{"formula": "Ag4CuInSn2", "sg": "#6", "case": "-3% biaxial strain in the (010) plane, other dimensions held", "xc": "PET-OMat-S (machine-learned potential)", "energy relative to the unstrained cell [meV/atom]": 16.10, "mean in-plane stress, positive in tension [GPa]": -4.698}
{"formula": "α-quartz GeO2", "sg": "#154", "case": "+2% biaxial strain in the (0001) plane", "lab value": "unstrained GeO2 (P3121): volume = 13.54 Å³/atom (298 K, diffraction)", "xc": "SevenNet-0 (machine-learned potential)", "volume [Å³ per atom]": 15}
{"formula": "GaIn2BN4", "sg": "#25", "xc": "LDA", "remark": "doubtful: it includes the strain energy of another functional's geometry", "formation energy [eV per atom]": 0.1}
{"formula": "GaAlN2", "sg": "#31", "case": "at 6 GPa", "xc": "TPSS", "volume [Å³ per atom]": 11}
{"formula": "Sc4GaN5", "sg": "#139", "xc": "PBE", "calculated band gap [eV]": 0.2}
{"formula": "Ti3TaAl8", "sg": "#44", "xc": "PET-OMat-S (machine-learned potential)", "remark": "without LO-TO splitting", "highest zone-center phonon [cm⁻¹]": 352}
{"formula": "HfTiSi2", "sg": "#11", "case": "-2.4% uniaxial strain along [100], other dimensions held", "xc": "PBE", "density of states within about 0.2 eV of the Fermi level [states/eV per atom]": 0.266, "energy relative to the unstrained cell [meV/atom]": 9.543, "uniaxial stress, positive in tension [GPa]": -7.948}
{"formula": "Rb2AgInCl6 double perovskite", "sg": "#225", "case": "-1.5% biaxial strain in the (001) plane", "xc": "r²SCAN", "energy relative to the unstrained cell [meV/atom]": 2.746, "mean in-plane stress, positive in tension [GPa]": -0.983}
{"formula": "HfTiO4", "sg": "#13", "xc": "PBE", "volume [Å³ per atom]": 11}
{"formula": "TaW3C2", "sg": "#194", "xc": "PBE", "density of states within about 0.4 eV of the Fermi level [states/eV per atom]": 0.653}
{"formula": "Li3NO4", "sg": "#62", "xc": "PBE", "remark": "doubtful", "electron effective mass [electron masses]": 1.83}
{"formula": "HgMgS2", "sg": "P63mc", "xc": "PBEsol", "remark": "without LO-TO splitting", "highest zone-center phonon [cm⁻¹]": 373}
{"formula": "Cs2Ag2SiGeO6", "sg": "#5", "xc": "PBEsol", "formation energy [eV per atom]": -1.6}
{"formula": "HfSi5N8", "sg": "#82", "xc": "LDA", "density [g/cm³]": 4.985, "mean distance to the nearest neighbour [Å]": 1.746, "lattice constant a [Å]": 6.627, "lattice constant c [Å]": 6.538, "mean distance from the Hf site to its 4 nearest neighbours [Å]": 1.970}
{"formula": "CaMg2Sb2", "sg": "P-3m1", "case": "+1.5% biaxial strain in the (0001) plane", "xc": "PBEsol", "remark": "without LO-TO splitting", "highest zone-center phonon [cm⁻¹]": 240}
{"formula": "Sr3CdFe2O6", "sg": "#12", "xc": "PBEsol", "density of states within about 0.4 eV of the Fermi level [states/eV per atom]": 0.332, "spin polarisation near the Fermi level [%]": -53.92, "largest spin moment on one atom [μB]": 2.785}